Computed values

1. Au2PSe [R-3m]: HSE12s density of states within about 0.2 eV of the Fermi energy 0.376 states/eV per atom, avg. Fermi velocity vF 8.606 10⁵ m/s
2. IrB [Cmcm, no. 63], ε_biax = +1.5% in the (010) plane: DFT-PBEsol calculated VBM–CBM gap 0.0 eV
3. Co2B [I4/mcm], +0.5% uniaxial strain along [110]: DFT-PBEsol mean atomic volume 8 A^3/atom [observed: unstrained Co2B (I4/mcm): volume = 8.85 Å³/atom (diffraction)]
4. Ni4CuCo3 [Cm, no. 8], ε_biax = -3% in the (001) plane: DFT (r2SCAN) length of lattice vector a 15.74 Å, cell parameter along the b axis 2.375 Å, unit-cell edge length c 4.449 Å, calculated density 9.559 g cm⁻³, nearest-neighbor distance averaged over all atoms 2.374 Å, shortest center-to-vertex distance in the Co coordination polyhedron 2.371 Å
5. Sn2InAg9 [P-6m2, no. 187], ε_biax = -1.5% in the (0001) plane: DFT-PBEsol density of states within about 0.4 eV of the Fermi energy 0.313 states/eV per atom, average in-plane stress (σxx + σyy)/2 (tensile > 0) -2.786 GPa
6. Zn3CaSe3Te [R3m, no. 160]: DFT (r2SCAN) conduction-band effective mass 0.16 m_e
7. SiH3BrClF [Pnma, no. 62]: HSE06+D3(BJ) calculated lowest direct band-gap energy E_dir 3.839 eV
8. AgInTe2 [P3m1]: DFT (LDA) (remark: doubtful: the average over energy may be far from the value at the Fermi level itself, and can even change the other way) density of states within about 0.2 eV of the Fermi energy 0.192 states/eV per atom
9. WV4C4N [R-3m, no. 166]: DFT (r2SCAN) calculated density 8.133 g cm⁻³, nearest-neighbor distance averaged over all atoms 2.079 Å, length of lattice vector a 2.957 Å, unit-cell edge length c 36.38 Å, ⟨d⟩ from the V site to its 6 NNs 2.081 Å
10. S [P3_221, no. 154], pressure: 1.5 GPa: evGW0@r²SCAN calculated lowest direct band-gap energy E_dir 3.894 eV
11. Rb4Te3Se [Pm, no. 6], (001)-plane biaxial strain: +3%, cell clamped out of plane: DFT-PBEsol conduction-band effective mass 0.61 m_e
12. Hg2Mg3SeTe4 [R3m, no. 160], at the lattice parameters of Cd3Hg2SeTe4: DFT-PBEsol conduction-band effective mass 0.05 m_e